compound; symmetry; system; measured; method; remark; result
Ta2ScBa3O9; P-3m1; neutral oxygen interstitial (O_i), 30-atom cell, from the pure elements; -; HSE06 hybrid DFT; doubtful: it includes the strain energy of another functional's geometry; formation enthalpy -1.62 eV
CrMo2WN4; P-6m2; carbon on the nitrogen site (CN) (next to 3 Mo and 3 W), 1 in 16; -; DFT (PBEsol); -; DOS within ~0.4 eV of EF 0.515 states/eV per atom
Ag2Au9Pd; P4/mmm; neutral palladium-on-silver antisite defect (PdAg), 24-atom cell, from the pure elements; -; DFT (PBEsol); -; formation enthalpy -0.18 eV
SnCo2Zr2; P4/mbm; (101) surface, 11.9 Å film; -; HSEsol; doubtful: it includes the strain energy of another functional's geometry; specific surface energy 2.10 J/m^2
VCsSSe2; P-1; -; -; r2SCAN+rVV10; doubtful: it includes the strain energy of another functional's geometry; formation energy per atom -1.15 eV atom⁻¹
Tl2MgSiTe4; I-42m; -; -; DFT (PBEsol); -; "hole effective mass (harmonic mean over directions) 0.370 m₀; G_Hill 12.59 GPa; Young's modulus (Voigt–Reuss–Hill average) 32.63 GPa; single-crystal elastic constant C11 38.28 GPa; single-crystal elastic constant C12 18.33 GPa"
InPt2Ba2; C2/c; (100) surface, 10.1 Å film; -; DFT (PBEsol); -; DOS within ~0.2 eV of EF 0.543 states/eV per atom
ReMoS3Se; Cm; -; -; HSE06+D3(BJ); -; DOS within ~0.4 eV of EF 0.327 states/eV per atom
MoCu2O5; C2/m; neutral oxygen vacancy (VO) (1-fold site), 32-atom cell; -; HSE06 hybrid DFT; doubtful; "theoretical largest gap near EF 0.890 eV; theoretical electronic gap between occupied and empty levels 0.890 eV; cell spin magnetic moment 2 Bohr magnetons; largest single-site spin moment (m_max) 0.719 Bohr magnetons"
Sn2Pt4YCa; P-6m2; -; -; DFT (PBEsol); -; DOS within ~0.4 eV of EF 0.487 states/eV per atom
Au2BaSiSe4; I222; (001) surface, 8.2 Å film; -; DFT (PBEsol); -; ionization potential 5.21 eV
Ta2Zn3O8; C2/c; palladium on the tantalum site (PdTa), 1 in 4; undoped Ta2Zn3O8 (C2/c): band gap 4.5 eV (powder, UV-Vis diffuse reflectance); DD-RSH-CAM; doubtful; theoretical largest gap near EF 3.581 eV
Mg2SiTe4; I-42m; neutral silicon-on-tellurium antisite defect (SiTe), 56-atom cell, from the pure elements; -; DFT (PBEsol); -; formation enthalpy 2.46 eV
MnAl5; P6322; (10-10) surface, 12.4 Å film; -; OFR2; doubtful: it includes the strain energy of another functional's geometry; specific surface energy 1.59 J/m^2
Ga3In2NiY3; P-62m; (10-10) surface, 6.1 Å film; -; r2SCAN+rVV10; -; specific surface energy 1.19 J/m^2
CsAg3Se2; C2/m; (100) surface, 15.2 Å film; -; r2SCAN meta-GGA; -; electron affinity 3.45 eV
ScYCS; R3m; (11-20) surface, 7.1 Å film; -; r2SCAN meta-GGA; -; "⟨dNN⟩ 2.283 Å; film thickness (nucleus to nucleus) 5.824 Å; separation of the closest pair of atoms 2.112 Å"
Co2CaSi2; -; (100)-oriented slab, about 10 Å thick; -; HSE06 hybrid DFT; -; WF 4.04 eV
Al4Fe2Sc; I4/mmm; neutral scandium vacancy (VSc), 28-atom cell; -; PBEsol+DMFT; -; "maximum dynamically screened moment of a d shell in the paramagnetic state 1.210 Bohr magnetons; maximum instantaneous local moment of a d shell 2.041 Bohr magnetons"
orthorhombic AgCNS; -; germanium on the sulfur site (GeS), 1 in 8; AgCNS (C2/c): band gap 3.4 eV (powder, nanostructure, diffuse reflectance); SOGGA; -; theoretical largest gap near EF 0.870 eV
Sn4CuTi; P4/mcc; (101) surface, 4.2 Å film; -; HSE06 hybrid DFT; doubtful: it includes the strain energy of another functional's geometry; specific surface energy 0.60 J/m^2
MgPb2SSe2; P3m1; -; -; DFT (PBEsol); -; "single-crystal elastic constant C33 91.93 GPa; single-crystal elastic constant C44 41.85 GPa; Poisson's ratio from the Hill-averaged bulk and shear moduli 0.287; longitudinal acoustic velocity (polycrystalline average) 3.742 km s⁻¹; transverse elastic wave velocity in the polycrystal 2.046 km s⁻¹; θD^el 233.0 K"
VPd; Pnma; (100) surface, 9.2 Å film; -; r2SCAN meta-GGA; -; specific surface energy 1.60 J/m^2
magnesium thioaluminate; I-42m; -; -; AM05; -; hole effective mass (harmonic mean over directions) 1.117 m₀